Calculated properties

Formula & Space group & Case & experiment & Method & Volume [Å³/atom] \\
\hline
ordered Cd0.5Hg0.5Te & P4/mmm & - & - & PET-OMat-S (machine-learned potential) & 28.9 \\
1T-tin diselenide & P-3m1 & - & volume 25.73 Å³/atom (diffraction) & r²SCAN+rVV10 & 26.3 \\
SrCoF5 & C2/c & - & - & PBE+U & 16.3 \\
GaSc3N4 & P-6m2 & - & - & PET-MAD-S 1.6+D3(BJ) (machine-learned potential) & 12.6 \\
Na2InAl & F-43m & - & - & DFT (PBEsol) & 22.4 \\
GeSb2S4 & R3m & -1% [0001] uniaxial strain & - & rVV10 & 24.1 \\
PdPtNi2Si4 & Pm & +1.5% [010] uniaxial strain & - & PET-OMat-S (machine-learned potential) & 13.8 \\
Si3Ge2Sn & P3m1 & +1% [1-100] uniaxial strain & - & PET-MAD-S 1.6 (machine-learned potential) & 23.3 \\